compound; symmetry; case; theory; remark; result; lab value
orthorhombic In₅GaP₅As; Pmm2; neutral phosphorus vacancy (V_P) (site 4 of 5), cell size N_atoms = 24; DFT (PBEsol); doubtful: the moment doesn't fit the electron count, so bands are partly filled on this k-mesh; "calculated largest Eg near the Fermi energy 0.248 eV; calculated HOMO-LUMO gap 0.000 eV"; -
Ca2Ta2O7; C2/m; Nb substituting for Ta, 1 in 6; r2SCAN+rVV10; -; "calculated largest Eg near the Fermi energy 4.796 eV; calculated HOMO-LUMO gap 4.796 eV"; -
orthorhombic MoO₃; -; manganese dopant on a molybdenum site (Mn_Mo), 12.5% Mn doping; r2SCAN+rVV10; -; "calculated largest Eg near the Fermi energy 0.672 eV; calculated HOMO-LUMO gap 0.672 eV"; undoped MoO3 (Pnma): optical gap 3.0 eV (optical absorption)
chalcopyrite AgGaSe₂; -; aluminum dopant on a gallium site (Al_Ga), 1/10 substitution; r2SCAN meta-GGA; -; "calculated largest Eg near the Fermi energy 0.925 eV; calculated HOMO-LUMO gap 0.925 eV"; undoped AgGaSe2 (I-42d): band gap 1.76 eV (single crystal, 295 K, optical absorption edge)
Ga5AlN6; Pm; neutral N vacancy (site 6 of 6), 24-atom cell; r2SCAN meta-GGA; -; "calculated largest Eg near the Fermi energy 1.838 eV; calculated HOMO-LUMO gap 0.000 eV"; -
Ga4P3As; Cmc21; neutral As vacancy, 32-atom cell; EV93; -; "calculated largest Eg near the Fermi energy 0.560 eV; calculated HOMO-LUMO gap 0.000 eV"; GaP0.75As0.25 (alloy, F-43m): band gap 2.12 eV (300 K, indirect, single-crystal epitaxial film, optical measurement)
In5Al3N8; Pm; neutral In-on-Al antisite (site 2 of 2), 32-atom cell; HISS; -; "calculated largest Eg near the Fermi energy 2.573 eV; calculated HOMO-LUMO gap 2.573 eV"; -
orthorhombic GaBP₂; Pmc2₁; neutral boron on the gallium site (B_Ga), cell size N_atoms = 32; MS1; -; "calculated largest Eg near the Fermi energy 0.769 eV; calculated HOMO-LUMO gap 0.769 eV"; -
monoclinic Ba₄Bi₂O; P2₁/m; neutral interstitial lithium atom (Liᵢ), cell size N_atoms = 28; HSE06 hybrid DFT; -; "calculated largest Eg near the Fermi energy 0.916 eV; calculated HOMO-LUMO gap 0.000 eV"; -
Si₂Se; -; neutral silicon vacancy (V_Si) (next to 4 Si) in a sheet, cell size N_atoms = 24; BLYP; -; "calculated largest Eg near the Fermi energy 0.491 eV; calculated HOMO-LUMO gap 0.491 eV"; -
Ga5Al2Sb7; I-4m2; -; HSE06 hybrid DFT; -; "calculated largest Eg near the Fermi energy 1.068 eV; calculated HOMO-LUMO gap 1.068 eV"; -
CrVO4-type InVO₄; -; selenium dopant on a vanadium site (Se_V), 1/6 substitution; HSE06 hybrid DFT; -; "calculated largest Eg near the Fermi energy 1.818 eV; calculated HOMO-LUMO gap 1.818 eV; net spin magnetic moment per cell 1 Bohr magnetons; maximum local spin moment 0.250 Bohr magnetons"; -
Cd4Hg2Se5Te; P3m1; Zn substituting for Cd (site 4 of 4), 1 in 16; r2SCAN0; -; "calculated largest Eg near the Fermi energy 1.239 eV; calculated HOMO-LUMO gap 1.239 eV"; -
antiperovskite Sr3SnO; Pm-3m; -; PBE0; -; "calculated largest Eg near the Fermi energy 0.755 eV; calculated HOMO-LUMO gap 0.755 eV"; -
NaHgBiF6; P3; neutral H interstitial, 27-atom cell; HSE06 hybrid DFT; -; "calculated largest Eg near the Fermi energy 3.076 eV; calculated HOMO-LUMO gap 1.268 eV; net spin magnetic moment per cell 1 Bohr magnetons; maximum local spin moment 0.328 Bohr magnetons"; -
orthorhombic SrCaMnSe₃; Cmcm; chlorine dopant on a selenium site (Cl_Se) (6-fold site), 1/18 substitution; HISS; "not the ground state; doubtful: the step to a band edge, which was taken from another method's bands, may not hold here"; calculated largest Eg near the Fermi energy 2.575 eV; -
hexagonal RbLiCrO₄; P6₃; sulfur dopant on an oxygen site (S_O) (5-fold site), 1/24 substitution; GW (G₀W₀@r2SCAN); -; "calculated largest Eg near the Fermi energy 5.297 eV; calculated HOMO-LUMO gap 5.297 eV"; -
orthorhombic Rb₂Ag₂HfS₄; C222; antimony dopant on a hafnium site (Sb_Hf), 1/4 substitution; optB88-vdW; doubtful; calculated largest Eg near the Fermi energy 0.997 eV; -
α-GeSe; -; zinc dopant on a germanium site (Zn_Ge), 1/16 substitution; HSE06 hybrid DFT; -; "calculated largest Eg near the Fermi energy 1.481 eV; calculated HOMO-LUMO gap 1.481 eV"; undoped GeSe (Pnma): band gap 1.0 eV (single crystal, optical absorption)
GeBi4Te7; P-3m1; S substituting for Te (site 2 of 4), 1 in 21; DD-RSH-CAM; -; "calculated largest Eg near the Fermi energy 0.731 eV; calculated HOMO-LUMO gap 0.731 eV"; undoped GeBi4Te7 (P-3m1): band gap 0.21 eV (electrical resistivity)
orthorhombic Pb₅CdSe₃Te₃; Pmm2; neutral tellurium vacancy (V_Te) (site 3 of 3), cell size N_atoms = 24; HSE06 hybrid DFT; -; "calculated largest Eg near the Fermi energy 0.345 eV; calculated HOMO-LUMO gap 0.000 eV"; -
rhombohedral HgZn₅Se₆; R3; neutral mercury on the selenium site (Hg_Se) (site 3 of 4), cell size N_atoms = 24; HSE06 hybrid DFT; doubtful: the moment doesn't fit the electron count, so bands are partly filled on this k-mesh; "calculated largest Eg near the Fermi energy 1.407 eV; calculated HOMO-LUMO gap 0.000 eV; net spin magnetic moment per cell 1.75 Bohr magnetons; maximum local spin moment 0.210 Bohr magnetons"; -
4H-SiC; P63mc; -; DSH; -; "calculated largest Eg near the Fermi energy 3.377 eV; calculated HOMO-LUMO gap 3.377 eV"; band gap 3.23 eV (4H, 300 K)
monoclinic MgCdZnS₃; Cm; -; DFT-LDA; -; "calculated largest Eg near the Fermi energy 1.964 eV; calculated HOMO-LUMO gap 1.964 eV"; -
rhombohedral RbTlI₂; R3̄m; lead dopant on a thallium site (Pb_Tl), 1/7 substitution; DFT (PBEsol); doubtful: the moment doesn't fit the electron count, so bands are partly filled on this k-mesh; "calculated largest Eg near the Fermi energy 2.531 eV; calculated HOMO-LUMO gap 0.000 eV"; -
trigonal TiSn₃S₆Se₂; P3m1; -; HSE06+D3(BJ); -; "calculated largest Eg near the Fermi energy 1.029 eV; calculated HOMO-LUMO gap 1.029 eV"; -
trigonal TiSi₃O₈; P3; carbon dopant on a silicon site (C_Si) (site 2 of 3), 1/9 substitution; DFT (PBEsol); -; "calculated largest Eg near the Fermi energy 4.145 eV; calculated HOMO-LUMO gap 4.145 eV"; -
monoclinic Zr₂NiS₄; Cm; neutral nickel on the sulfur site (Ni_S) (site 2 of 4), cell size N_atoms = 35; PBE0-1/3; -; "calculated largest Eg near the Fermi energy 2.101 eV; calculated HOMO-LUMO gap 2.101 eV"; -
chalcopyrite CuGaS₂; -; iron dopant on a copper site (Fe_Cu), 1/8 substitution; DD-PBE0; -; "calculated largest Eg near the Fermi energy 1.055 eV; calculated HOMO-LUMO gap 1.055 eV; net spin magnetic moment per cell 3 Bohr magnetons; maximum local spin moment 2.663 Bohr magnetons"; undoped CuGaS2 (chalcopyrite, I-42d): band gap 2.53 eV (298 K, direct)
triclinic BiBr; P1̄; tin dopant on a bismuth site (Sn_Bi) (site 1 of 4), 1/16 substitution; GW (G₀W₀@r2SCAN); doubtful; calculated largest Eg near the Fermi energy 0.597 eV; undoped BiBr (C2/m): band gap 0.26 eV (4.2 K, scanning tunnelling spectroscopy away from step edges)
monoclinic ScGeSbTe₄; Cm; -; HSE06 hybrid DFT; -; "calculated largest Eg near the Fermi energy 0.560 eV; calculated HOMO-LUMO gap 0.560 eV"; -
Mo2RuSe4; P-1; S substituting for Se (site 4 of 4), 1 in 16; HSE06 hybrid DFT; -; "calculated largest Eg near the Fermi energy 0.948 eV; calculated HOMO-LUMO gap 0.948 eV"; undoped Mo2RuSe4 (Chevrel phase, R-3): band gap 1.3 eV